tetragonal SnPd2U2 (space group P4/mbm, No. 127) by HSE06 => DOS within ~0.2 eV of EF 0.584 states/eV per atom, spin polarisation in the vicinity of the Fermi level 7.49 %, largest local magnetic moment (spin contribution) 2.030 μB; vs observed: ordered moment = 1.89 μB (for U)
cubic TeSe (space group Fm-3m, No. 225) by HSE06 => DOS within ~0.2 eV of EF 0.453 states/eV per atom, ⟨vF⟩ 18.46 10⁵ m/s
rhombohedral BiTi2As (space group R-3m, No. 166) by WC => DOS within ~0.2 eV of EF 0.683 states/eV per atom, ⟨vF⟩ 2.504 10⁵ m/s
A15 PdV3 (space group Pm-3n, No. 223), uniaxial [111] strain of +1.5%, laterally clamped by GGA-PBEsol => DOS within ~0.2 eV of EF 1.618 states/eV per atom, ΔE vs. the undeformed cell 2.788 meV/atom, applied uniaxial stress (σ > 0 for tension) 4.374 GPa
WCo3 (space group Pm-3n), spins ferromagnetic by v2-sregTM => DOS within ~0.2 eV of EF 0.753 states/eV per atom, spin polarisation in the vicinity of the Fermi level -74.13 %, largest local magnetic moment (spin contribution) 0.985 μB
cubic AgTi (space group Pm-3m, No. 221), constrained to the TiRu lattice by WC => DOS within ~0.2 eV of EF 1.268 states/eV per atom, ⟨vF⟩ 2.898 10⁵ m/s, spin polarisation in the vicinity of the Fermi level 11.64 %, largest local magnetic moment (spin contribution) 0.443 μB
Mn3Ga (space group Fm-3m) by BEEF-vdW (remark: not the ground state) => DOS within ~0.2 eV of EF 1.004 states/eV per atom, ⟨vF⟩ 1.539 10⁵ m/s, spin polarisation in the vicinity of the Fermi level -46.33 %, largest local magnetic moment (spin contribution) 1.398 μB; vs observed: Mn3Ga (I4/mmm): ordered moment = 3 μB (powder, for Mn, neutron diffraction)
tetragonal Co6CrY (space group P4/mmm, No. 123) by GGA-PBEsol (remark: doubtful) => DOS within ~0.2 eV of EF 1.167 states/eV per atom, spin polarisation in the vicinity of the Fermi level -65.21 %, largest local magnetic moment (spin contribution) 1.255 μB, E_MCA (positive: easy axis, negative: easy plane) -0.101 meV/atom, volumetric magnetocrystalline anisotropy Kmc (positive for easy axis, negative for easy plane) -1.359 MJ/m³, mL (most magnetic element) 0.002 μB
orthorhombic GaNiLaSi (space group Cmcm, No. 63) by r²SCAN => DOS within ~0.2 eV of EF 0.522 states/eV per atom, isotropic shear modulus μ (Hill approximation) 55.45 GPa, Young's modulus E in the Hill approximation 140.3 GPa, νH 0.265, aggregate compressional wave velocity VP 5.168 km s⁻¹, transverse sound velocity vt of the polycrystalline aggregate 2.920 km s⁻¹
Mo6SnPb (space group Pm-3), -1.5% biaxial strain in the (001) plane by r²SCAN => DOS within ~0.2 eV of EF 0.547 states/eV per atom, ΔE vs. the undeformed cell 11.23 meV/atom, half-trace of the in-plane stress tensor (compression negative) -7.114 GPa
trigonal HfSnS3Te (space group P3m1, No. 156), constrained to the SnPtS3Te lattice by HSE06 => DOS within ~0.2 eV of EF 0.163 states/eV per atom
tetragonal ordered In0.6Al0.4P (space group P4/mmm, No. 123) by WC => DOS within ~0.2 eV of EF 0.342 states/eV per atom
trigonal GaZnCuO3 (space group P3m1, No. 156), constrained to the CuZnAlO3 lattice by rev-vdW-DF2 => DOS within ~0.2 eV of EF 0.761 states/eV per atom
Eu2Zn7Al (space group P-4m2), +2% uniaxial strain along [110] by PBEsol+SOC (remark: doubtful) => DOS within ~0.2 eV of EF 1.168 states/eV per atom
rhombohedral InGeP (space group R3m, No. 160) by LDA => DOS within ~0.2 eV of EF 0.298 states/eV per atom, ⟨vF⟩ 8.342 10⁵ m/s
tetragonal Cr4Ta5 (space group I4/mmm, No. 139) by r²SCAN => DOS within ~0.2 eV of EF 0.818 states/eV per atom
Au7Al3 (space group C2/m) by HSE06 => DOS within ~0.2 eV of EF 0.197 states/eV per atom
triclinic GaPdF6 (space group P-1, No. 2) by GGA-PBEsol => DOS within ~0.2 eV of EF 0.599 states/eV per atom
TiPt2Al (space group P4/mmm), -1% biaxial strain in the (001) plane by GGA-PBEsol => DOS within ~0.2 eV of EF 0.607 states/eV per atom, ⟨vF⟩ 3.951 10⁵ m/s, ΔE vs. the undeformed cell 1.713 meV/atom, half-trace of the in-plane stress tensor (compression negative) -2.013 GPa
AlPS2 (space group P2/c) by HSE06 => DOS within ~0.2 eV of EF 0.147 states/eV per atom
1T-VS2 (space group P-3m1, No. 164), P = 6 GPa by vdW-DF-cx => DOS within ~0.2 eV of EF 0.684 states/eV per atom, ⟨vF⟩ 3.409 10⁵ m/s
La3RhPd2Ga3 (space group P-62m) by r²SCAN => DOS within ~0.2 eV of EF 0.541 states/eV per atom
hexagonal AuAlB4 (space group P6/mmm, No. 191), P = 12 GPa by HSE12s => DOS within ~0.2 eV of EF 0.090 states/eV per atom
TaVSi2As2 (space group P4mm), +2.4% biaxial strain in the (110) plane by GGA-PBEsol => DOS within ~0.2 eV of EF 0.265 states/eV per atom, ΔE vs. the undeformed cell 20.35 meV/atom, half-trace of the in-plane stress tensor (compression negative) 8.669 GPa